Calculated properties

CuAl2-type Ta2Ni (space group I4/mcm) by PBEsol => calculated density 15.30 g cm⁻³, avg. NN distance r_NN 2.543 Å, a 6.162 Å, lattice constant c 4.809 Å, mean distance between the tantalum site and the 15 closest atoms 2.966 Å [experiment: a = 6.197, c = 4.86 Å (diffraction)]
MgCdS2 (space group P3m1), +3% uniaxial strain along [0001] by PBE+D3(BJ) => calculated band gap 1.89 eV
AlBN2 (space group P3m1), -1.5% uniaxial strain along [1-100] by PBEsol => strain averaged over the two transverse directions 0.351 %
SnPb3Se4 (space group Pm-3m) by PBEsol => bulk modulus K 55 GPa
TiAgAl (space group I4mm), on the lattice of TiCuAl by PBEsol => electrical resistivity at 300 K 12.2 μΩ-cm
hcp Y by PBEsol => stiffness matrix element C44 26.92 GPa, Poisson's ratio from the Hill-averaged bulk and shear moduli 0.236, polycrystalline longitudinal elastic wave velocity v_l 4.076 km/s, polycrystalline transverse sound velocity 2.394 km/s, θ_D^el 251.1 K [experiment: C44 = 23.82 GPa (hcp, single crystal, 350 K), Poisson's ratio = 0.246 (hcp), longitudinal speed of sound = 4.38 km/s, transverse speed of sound = 2420 m/s (α), Debye temperature = 244.4 K (α, calorimetric, at 0 K)]
fluorite CdF2 (space group Fm-3m), on the lattice of HgF2 by PET-OMAD-S (machine-learned potential) => polycrystalline longitudinal elastic wave velocity v_l 3.962 km/s, polycrystalline transverse sound velocity 1.658 km/s, θ_D^el 230.9 K [experiment: unstrained CdF2 (CaF2 type, Fm-3m): Debye temperature = 317 K (298 K, diffraction, X-ray Debye-Waller factors); unstrained CdF2 (fluorite, Fm-3m): longitudinal speed of sound = 4.829 km/s (295 K, Hill average of single-crystal constants, ultrasonic pulse), transverse speed of sound = 2.26 km/s (295 K, Hill average of single-crystal constants, ultrasonic pulse)]
K2MgI4 (space group I4/mmm) by r²SCAN => calculated density 3.436 g cm⁻³, avg. NN distance r_NN 3.065 Å, a 5.786 Å, lattice constant c 17.61 Å, average distance from the I site to the atoms in its nearest-neighbour shell 2.897 Å